Computed values

PBEsol gives Fe3Co2 in I4/mmm a net spin moment of 2.3 μB/atom.
As measured, TiS (P63/mmc) has a formation enthalpy of -65 kcal/mol (298 K). BLYP predicts that TiS in P-6m2 (remark: doubtful: it includes the strain energy of another functional's geometry) has an E_form of -1.3 eV atom⁻¹.
HSE06@PBE predicts that ordered Ge0.5Si0.5O2 in P21 (ε_[100] = +2%, uniaxial) has a theoretical energy gap of 5.9 eV.
PBEsol predicts that Zn2In2O5 in P63/mmc ((0001) biaxial strain, ε = +3%) (remark: doubtful) has an E_strain of 19.00 meV per atom.
In the lab, MgSiO3 (Pbca) shows a Poisson's ratio of 0.215 (295 K, Voigt-Reuss-Hill average of measured elastic constants) and a Debye temperature of 732 K (single crystal, from elastic constants, mean sound speed from measured single-crystal elastic constants). In the lab, MgSiO3 (orthorhombic perovskite, Pnma) shows a shear modulus of 184 GPa. In the lab, MgSiO3 (perovskite, Pnma) shows a longitudinal speed of sound of 10.94 km/s (298 K) and a transverse speed of sound of 6.57 km/s (298 K, Brillouin scattering). In the lab, MgSiO3 (phase not stated) shows a Young's modulus of 90 GPa (ceramic). MACE-MPA-0 (machine-learned potential) predicts that MgSiO3 in C2/m has a Voigt–Reuss–Hill shear modulus of 80.43 GPa, an E_Hill of 198.3 GPa, a ν (Hill average) of 0.233, a longitudinal wave speed cL in a polycrystal of 8.495 km s⁻¹, an isotropic aggregate VS of 5.014 km s⁻¹ and an elastic Debye temperature θD of 757.2 K.
PBEsol gives Zr4CrC2N3 in I4/mmm an atomic volume of 12 Å³/atom.
PBE gives a 2D sheet of ZrS2 an E_vac − E_VBM of 6.5 eV.
PBEsol predicts that cubic perovskite PbZrO3 (remark: without LO-TO splitting) has a highest Γ-point phonon frequency of 556 cm^-1.